Relaxed structures from a DFT study of interstitial Cr in Nb2O5 (C2/c)

They can include metastable forms and reference structures, such as a clean host or a free molecule. Learned potentials proposed many of the starting structures, and made any amorphous part.

A periodic cell (CrNb20O50), relaxed in DD-RSH-CAM with forces of up to 0.16 eV/Å left:
71
Lattice="6.3972 -7.3394 0.0298 -7.8231 -2.4465 5.3619 -4.9713 -7.3394 -5.4214" pbc="T T T"
Nb -0.748 -13.476 -4.056
O -5.328 -6.762 -4.051
Nb -3.527 -11.036 -4.045
Nb -3.567 -6.117 -3.993
O -1.717 -14.998 -3.392
O -1.763 -10.111 -3.374
O 2.169 -11.891 -2.859
O -4.224 -9.541 -2.814
O -7.159 -10.04 -2.664
O -0.75 -12.495 -2.579
O -0.761 -7.585 -2.605
O -3.218 -11.9 -2.044
O 3.138 -9.441 -1.982
O -3.253 -7.021 -2.041
O -6.03 -12.772 -1.36
Nb -1.481 -10.998 -1.37
Nb -7.814 -8.574 -1.424
O -6.031 -7.954 -1.364
Nb -1.452 -6.097 -1.368
Nb -4.149 -13.479 -1.344
Nb 2.138 -10.919 -1.273
O 0.343 -10.384 -1.331
Nb -4.232 -8.564 -1.34
Nb 2.157 -6.089 -1.33
O 0.348 -5.489 -1.336
O -8.857 -11.925 -0.753
O -2.416 -14.376 -0.722
O -2.443 -9.458 -0.691
O 3.975 -6.989 -0.661
O -2.458 -4.567 -0.712
O -4.963 -14.976 -0.217
O -4.915 -10.091 -0.139
O 1.485 -7.598 -0.099
O -4.923 -5.164 -0.134
O 1.473 -2.706 -0.087
O -1.543 -11.987 0.106
O -7.862 -9.546 0.052
O -1.491 -7.08 0.097
O -1.481 -2.189 0.08
O -7.738 -14.355 0.189
Cr -5.915 -13.385 0.605
O -10.349 -10.122 0.613
O -3.966 -2.782 0.633
O -4.003 -12.689 0.695
O -3.956 -7.674 0.678
O 2.477 -5.207 0.695
O -6.857 -11.747 1.254
Nb -8.649 -11.008 1.283
O -0.375 -9.199 1.331
Nb -2.176 -8.597 1.344
O -6.739 -6.757 1.325
Nb -8.535 -6.165 1.319
Nb -4.938 -6.138 1.345
O -0.363 -4.308 1.34
Nb -2.155 -3.706 1.292
Nb -4.994 -11.045 1.36
Nb 1.414 -8.562 1.383
O -3.149 -10.112 2.012
O -9.563 -7.669 1.961
O -3.151 -5.217 1.999
O -5.689 -9.548 2.578
O 0.753 -7.101 2.551
O -5.639 -4.648 2.572
O -2.174 -7.582 2.807
O -8.59 -5.155 2.767
O -4.667 -2.137 3.344
O -4.657 -7.032 3.383
Nb -2.869 -10.963 4.014
O -1.073 -10.381 4.039
Nb -2.85 -6.065 4.013
Nb -5.666 -3.639 4.033

A periodic cell (CrNb20O50), relaxed in DD-RSH-CAM with forces of up to 0.17 eV/Å left:
71
Lattice="6.3972 -7.3394 0.0298 -7.8231 -2.4465 5.3619 -4.9713 -7.3394 -5.4214" pbc="T T T"
Nb -0.706 -13.456 -4.062
Nb -3.523 -11.021 -4.057
O -5.337 -6.831 -4.003
Nb -3.54 -6.261 -3.939
O -1.727 -14.99 -3.398
O -1.744 -10.116 -3.379
O 2.124 -11.859 -2.904
O -4.208 -9.526 -2.84
O -7.162 -10.044 -2.661
O -0.754 -12.493 -2.565
O -0.748 -7.589 -2.628
O -3.225 -11.917 -2.05
O 3.118 -9.433 -1.965
O -3.238 -7.036 -2.001
Nb -4.134 -13.5 -1.398
Nb -1.474 -10.996 -1.366
Nb -7.807 -8.574 -1.429
O -6.039 -7.933 -1.377
Nb -1.441 -6.085 -1.381
Nb 2.145 -10.929 -1.287
O 0.35 -10.387 -1.315
Nb -4.242 -8.572 -1.34
Nb 2.141 -6.057 -1.291
O 0.333 -5.454 -1.317
O -5.957 -12.874 -1.19
O -8.862 -11.914 -0.755
O -2.447 -14.382 -0.712
O -2.426 -9.454 -0.702
O 3.981 -6.981 -0.654
O -2.464 -4.565 -0.725
O -4.9 -10.042 -0.174
O -4.949 -5.168 -0.171
O -4.944 -14.931 -0.144
O 1.486 -7.598 -0.1
O 1.457 -2.728 -0.115
O -7.819 -9.563 0.04
O -1.593 -11.974 0.109
O -1.471 -7.072 0.092
O -1.479 -2.193 0.086
O -7.686 -14.372 0.223
O -10.292 -10.205 0.567
O -3.962 -2.793 0.619
Cr -5.99 -13.509 0.666
O -4.109 -12.696 0.705
O -3.963 -7.658 0.674
O 2.486 -5.191 0.688
O -6.804 -11.822 1.295
Nb -8.589 -11.045 1.278
O -0.34 -9.194 1.334
Nb -2.143 -8.566 1.319
O -6.795 -6.72 1.301
Nb -8.609 -6.155 1.317
Nb -4.981 -6.135 1.315
Nb -2.139 -3.707 1.287
Nb -4.945 -10.889 1.4
Nb 1.452 -8.592 1.361
O -0.358 -4.32 1.359
O -3.174 -5.2 1.93
O -3.126 -10.053 2.039
O -9.562 -7.684 1.991
O 0.746 -7.082 2.519
O -5.71 -9.492 2.599
O -5.627 -4.647 2.566
O -2.141 -7.555 2.774
O -8.63 -5.133 2.76
O -4.665 -2.122 3.334
O -4.706 -7.03 3.352
Nb -2.943 -6.056 3.914
Nb -2.865 -10.95 4.029
Nb -5.658 -3.625 4.032
O -1.072 -10.378 4.058

A periodic cell (CrNb20O50, charge +5, net moment 1 μB), relaxed in HSE06 with forces of up to 0.12 eV/Å left:
71
Lattice="6.3972 -7.3394 0.0298 -7.8231 -2.4465 5.3619 -4.9713 -7.3394 -5.4214" pbc="T T T"
Nb -3.463 -11.003 -4.087
O -5.317 -6.801 -4.059
Nb -0.796 -13.585 -3.986
Nb -3.502 -6.399 -3.917
O -1.718 -10.129 -3.394
O -1.746 -15.045 -3.331
O 2.052 -11.782 -3.049
O -4.204 -9.491 -2.882
O -0.763 -12.522 -2.56
O -7.138 -10.063 -2.624
O -0.751 -7.605 -2.598
O -3.246 -11.909 -2.06
O -3.283 -6.949 -2.034
O 3.144 -9.429 -1.945
Nb -4.118 -13.44 -1.411
Nb -7.824 -8.613 -1.386
Nb -4.265 -8.577 -1.359
O -6.064 -7.928 -1.368
Nb -1.409 -6.017 -1.373
Nb -1.458 -10.99 -1.341
O 0.366 -10.357 -1.328
Nb 2.164 -6.072 -1.272
O 0.384 -5.417 -1.315
O -6.068 -12.909 -1.166
Nb 2.159 -10.838 -1.18
O -8.807 -11.942 -0.764
O -2.55 -14.397 -0.69
O -2.467 -9.461 -0.722
O 4.025 -6.947 -0.661
O -2.445 -4.528 -0.707
O -4.964 -10.049 -0.17
O -4.962 -5.207 -0.244
O 1.483 -2.738 -0.171
O 1.508 -7.573 -0.074
O -5.066 -14.878 0.021
O -1.629 -12.001 0.121
O -7.835 -9.602 0.103
O -1.465 -7.056 0.097
O -1.416 -2.121 0.134
O -7.601 -14.189 0.314
O -10.338 -10.187 0.609
O -3.981 -2.794 0.612
Cr -6.139 -13.599 0.727
O -4.239 -12.628 0.704
O -3.963 -7.674 0.665
O 2.568 -5.206 0.68
Nb -5.058 -6.182 1.228
Nb -2.004 -3.594 1.24
O -6.684 -11.858 1.35
Nb -8.512 -11.062 1.323
O -0.372 -9.265 1.284
Nb -2.131 -8.512 1.275
O -6.829 -6.83 1.277
Nb -8.602 -6.18 1.326
Nb -4.877 -10.856 1.405
Nb 1.373 -8.6 1.387
O -0.307 -4.344 1.372
O -3.163 -10.118 1.993
O -9.62 -7.702 2.008
O -3.086 -5.222 1.96
O -5.614 -4.68 2.477
O -5.722 -9.515 2.574
O 0.685 -7.095 2.553
O -2.131 -7.637 2.827
O -8.617 -5.147 2.766
O -4.669 -2.146 3.332
O -4.599 -7.007 3.378
Nb -2.945 -5.95 3.67
Nb -2.812 -10.904 4.006
O -1.03 -10.34 4.012
Nb -5.65 -3.685 3.958

A periodic cell (CrNb20O50, charge +5, net moment 1 μB), relaxed in DD-RSH-CAM with forces of up to 0.36 eV/Å left:
71
Lattice="6.3972 -7.3394 0.0298 -7.8231 -2.4465 5.3619 -4.9713 -7.3394 -5.4214" pbc="T T T"
Nb -3.466 -11.004 -4.075
O -5.313 -6.766 -4.058
Nb -0.798 -13.582 -3.981
Nb -3.501 -6.391 -3.911
O -1.711 -10.119 -3.385
O -1.744 -15.036 -3.324
O 2.054 -11.76 -3.054
O -4.187 -9.504 -2.859
O -7.152 -10.054 -2.653
O -0.773 -12.517 -2.569
O -0.765 -7.595 -2.623
O -3.249 -11.925 -2.07
O -3.295 -6.956 -2.054
O 3.139 -9.437 -1.942
Nb -4.11 -13.455 -1.413
Nb -7.834 -8.622 -1.392
O -6.066 -7.974 -1.368
Nb -1.406 -6.023 -1.385
Nb -1.459 -10.996 -1.347
O 0.364 -10.394 -1.315
Nb -4.262 -8.587 -1.35
Nb 2.175 -6.091 -1.254
O 0.386 -5.457 -1.307
Nb 2.163 -10.864 -1.216
O -6.063 -12.933 -1.13
O -8.801 -11.953 -0.757
O -2.554 -14.409 -0.688
O -2.469 -9.471 -0.711
O -2.45 -4.537 -0.719
O 4.029 -6.949 -0.649
O -4.945 -5.191 -0.212
O -4.954 -10.041 -0.146
O 1.527 -7.568 -0.054
O 1.507 -2.727 -0.144
O -5.066 -14.857 0.042
O -1.644 -12.01 0.099
O -7.854 -9.614 0.081
O -1.49 -7.065 0.071
O -1.429 -2.123 0.112
O -7.59 -14.185 0.322
O -10.348 -10.17 0.603
O -3.975 -2.787 0.597
Cr -6.137 -13.585 0.71
O -4.23 -12.613 0.71
O -3.972 -7.662 0.659
O 2.578 -5.199 0.683
Nb -5.061 -6.178 1.236
Nb -2.023 -3.582 1.227
O -6.688 -11.845 1.337
Nb -8.519 -11.064 1.316
O -0.37 -9.218 1.284
Nb -2.136 -8.505 1.264
O -6.836 -6.79 1.269
Nb -8.617 -6.169 1.319
Nb -4.874 -10.859 1.412
Nb 1.39 -8.615 1.383
O -0.308 -4.299 1.352
O -3.173 -10.102 2.001
O -9.618 -7.694 2.013
O -3.074 -5.213 1.983
O -5.594 -4.696 2.506
O -5.7 -9.521 2.6
O 0.705 -7.105 2.568
O -8.638 -5.137 2.746
O -2.137 -7.614 2.8
O -4.669 -2.16 3.322
O -4.588 -7.011 3.387
Nb -2.96 -5.96 3.667
Nb -2.818 -10.91 3.998
O -1.033 -10.38 4.003
Nb -5.649 -3.693 3.97

A periodic cell (CrNb20O50, charge +5, atomic moments summing to 0.9 μB), relaxed in r2SCAN with forces of up to 0.20 eV/Å left:
71
Lattice="6.3972 -7.3394 0.0298 -7.8231 -2.4465 5.3619 -4.9713 -7.3394 -5.4214" pbc="T T T"
Nb -3.656 -11.083 -4.193
Nb -0.677 -13.397 -4.097
O -5.349 -6.935 -4.131
Nb -3.603 -6.193 -4.043
O -1.681 -10.14 -3.482
O -1.722 -15.023 -3.404
O -4.21 -9.554 -2.985
O 2.07 -11.985 -2.898
O -0.675 -12.556 -2.469
O -7.142 -10.042 -2.547
O -0.706 -7.65 -2.506
O -3.204 -11.883 -2.038
O 3.15 -9.423 -2.034
O -3.227 -7.008 -2.045
Nb -1.534 -10.856 -1.727
Nb 2.262 -10.98 -1.406
Nb -4.233 -8.579 -1.439
Nb -7.761 -8.453 -1.398
O -5.984 -7.781 -1.395
Nb -4.253 -13.427 -1.316
O -6.013 -12.649 -1.341
Nb -1.416 -6.149 -1.327
Nb 2.122 -6.125 -1.338
O 0.339 -5.377 -1.342
O 0.329 -10.411 -1.102
O -2.388 -14.255 -0.704
O -8.84 -11.841 -0.745
O -2.403 -9.466 -0.71
O 3.935 -6.971 -0.692
O -2.548 -4.586 -0.693
O -4.954 -10.093 -0.278
O 1.397 -2.768 -0.301
O -4.925 -14.943 -0.167
O 1.401 -7.645 -0.226
O -5.08 -5.114 -0.026
O -7.811 -14.363 0.154
O -7.769 -9.428 0.18
O -1.395 -7.128 0.213
O -1.608 -2.19 0.174
O -1.241 -11.761 0.336
O -10.351 -10.165 0.615
O -3.919 -7.781 0.635
O -3.846 -12.561 0.655
Cr 0.251 -11.171 0.734
O 2.435 -5.261 0.705
O -4.216 -2.873 0.724
Nb -8.412 -10.936 1.234
Nb -4.93 -11.008 1.289
O -6.753 -6.859 1.305
O -0.447 -4.466 1.289
O -6.713 -11.787 1.361
O -0.273 -9.467 1.403
Nb -2.088 -8.631 1.371
Nb 1.526 -8.408 1.419
Nb -8.618 -6.245 1.37
Nb -2.213 -3.718 1.366
Nb -4.923 -6.42 1.468
O -3.142 -10.155 1.996
O -9.578 -7.734 2.023
O -3.23 -5.271 2.028
O -5.775 -4.468 2.309
O -5.656 -9.459 2.429
O 0.612 -7.055 2.528
O -8.551 -5.176 2.847
O -2.17 -7.611 2.869
O -4.709 -6.926 3.389
O -4.656 -2.057 3.416
Nb -2.813 -6.014 4.03
Nb -2.855 -10.966 4.05
O -1.054 -10.248 4.061
Nb -5.657 -3.522 4.136
